Calculated properties

Ag$_4$SiGeS$_6$ (Cm) | MS1 | hole conductivity effective mass (directional harmonic mean): 1.067 m_0
FeBiO4 (I41/a) | MACE-MPA-0 (machine-learned potential) (remark: doubtful: this method may have relaxed the cell to another structure than the given one) | elastic stiffness constant C$_{11}$: 217.7 GPa | elastic stiffness constant C$_{12}$: 139.9 GPa | elastic stiffness constant C$_{13}$: 90.48 GPa | elastic stiffness constant C$_{33}$: 185.4 GPa | elastic stiffness constant C$_{44}$: 31.23 GPa
SbGaO$_2$Se (P4mm), -1.5% (001) biaxial strain | r2SCAN | atomic volume: 16.2 Å3/atom
MnFe$_6$Ge (P4/mmm) | PET-OMat-S (machine-learned potential) | lowest optical phonon frequency at Γ (imaginary shown as negative): 123.0 cm^-1
Ti$_5$S$_6$Te$_4$ (P3m1) | PET-OMat-S (machine-learned potential) (remark: doubtful: it includes the strain energy of another functional's geometry) | ΔH$_f$: -1.06 eV atom⁻¹
SnMn$_3$ (Fm-3m) | LDA (remark: not the ground state; doubtful: it includes the strain energy of another functional's geometry) | ΔH$_f$: 0.52 eV atom⁻¹
La4AsPTe2 (Pmm2), -2% biaxial strain in the (001) plane | PET-MAD-S 1.6 (machine-learned potential) | energy difference ΔE with respect to the unstrained lattice: 8.453 meV atom⁻¹ | mean in-plane normal stress in the tension-positive convention: -2.235 GPa
Ni$_2$IrTiGe$_2$ (P4mm) | PET-OMat-S (machine-learned potential) | atomic volume: 13.8 Å3/atom
anatase TiO2 (I41/amd), +2.25% shear strain between [001] and [100] | optB88-vdW | hole conductivity effective mass (directional harmonic mean): 1.474 m_0 | energy difference ΔE with respect to the unstrained lattice: 0.864 meV atom⁻¹ | σ$_{shear}$: 1.061 GPa; vs expt.: unstrained TiO2 (anatase, I41/amd): hole mass = 0.8 m_e
palladium(II) metaarsenate (P-31m), -1% (10-10) biaxial strain | AM05 | density of states within about 0.2 eV of the Fermi energy: 0.439 states/eV per atom
Hg$_2$Mg$_4$SeTe$_5$ (Cm) | MACE-MPA-0 (machine-learned potential) | ΔH$_f$: -0.70 eV atom⁻¹
Hg5SSeTe3 (R3m), -0.8% biaxial strain in the (0001) plane | PBEsol | atomic volume: 31.3 Å3/atom
C$_4$H$_{12}$CdI$_2$N$_4$S$_4$ (Fdd2) | rVV10 | CBM effective mass: 2.04 m_0
scheelite-type BaWO4 (I41/a), -2% biaxial strain in the (100) plane | HSE06 | lattice parameter c: 12.46 Å | calculated density: 6.405 g/cc | mean NN distance: 1.936 Å | shortest O–X distance (X in the first shell): 1.781 Å | longest O bond length in the first coordination shell: 1.784 Å | ε$_{zz}$ (z normal to the (100) plane): 2.109 %; vs expt.: unstrained BaWO4 (I41/a): a = 5.61, c = 12.71 Å; unstrained BaWO4 (tetragonal, I41/a): density = 6.4 g/cm³
CaSi2 (P4332) | PBEsol (remark: without LO-TO splitting) | ω$_{max}$(Γ): 459 cm^-1; vs expt.: CaSi2 (layered Zintl phase, R-3m): highest zone-centre phonon = 415 cm⁻¹ (powder, Raman spectroscopy)
Ga$_2$B$_3$N$_5$ (Cm), +0.75% (010) biaxial strain | GW (G0W0 from r2SCAN) | computed direct band gap: 5.103 eV
Ta$_2$PtTe$_6$ (C2/m), external pressure of 2 GPa | LDA | density of states within about 0.2 eV of the Fermi energy: 0.418 states/eV per atom
Ni$_4$ZrSb (F-43m), +2.4% (001) biaxial strain | PBEsol+DMFT | largest long-lived d-shell local moment in the paramagnetic state: 0.138 μ_B | maximum short-time (τ = 0) d-shell moment: 1.009 μ_B | quasiparticle mass renormalization: 1.591
CdV$_4$O$_{10}$ (Amm2), [001] axis strained uniaxially by +0.75% | PBEsol | density of states within about 0.4 eV of the Fermi energy: 0.244 states/eV per atom | spin polarization near E$_F$: 83.23 % | maximum atom-resolved spin moment: 0.546 μ_B | energy difference ΔE with respect to the unstrained lattice: 0.117 meV atom⁻¹ | longitudinal stress in uniaxial tension (+) or compression (−): 0.380 GPa
bcc elemental iron (Im-3m), [111] axis strained uniaxially by -0.8% | LDA | density of states within about 0.2 eV of the Fermi energy: 0.984 states/eV per atom | Fermi velocity averaged over the Fermi surface: 4.265 10⁵ m/s | spin polarization near E$_F$: 36.00 % | maximum atom-resolved spin moment: 2.009 μ_B | MAE per atom (> 0 for easy axis): -0.004 meV atom⁻¹ | magnetocrystalline anisotropy energy per unit volume (positive values favor an easy axis): -0.063 MJ/m³; vs expt.: unstrained Fe (Im-3m): magnetic anisotropy constant = 0.0472 MJ/m³ (300 K); unstrained Fe (bcc, Im-3m): ordered moment = 2.2 μB (for Fe, 0 K, neutron diffraction)
Li3N (P6/mmm), +1.2% biaxial strain in the (0001) plane | GW (G0W0 from PBE) | computed band gap: 1.71 eV; vs expt.: unstrained Li3N (P6/mmm): band gap = 2.2 eV (300 K)
AlNiIrMn (Pmmm) | LDA | lowest optical phonon frequency at Γ (imaginary shown as negative): 153.2 cm^-1
C$_2$N$_2$S$_2$Se (Pnma), external pressure of 1 GPa | r2SCAN+D3(BJ) | hole conductivity effective mass (directional harmonic mean): 1.952 m_0
Sn$_2$AuMg (Cmcm) | PBEsol | atomic volume: 22.9 Å3/atom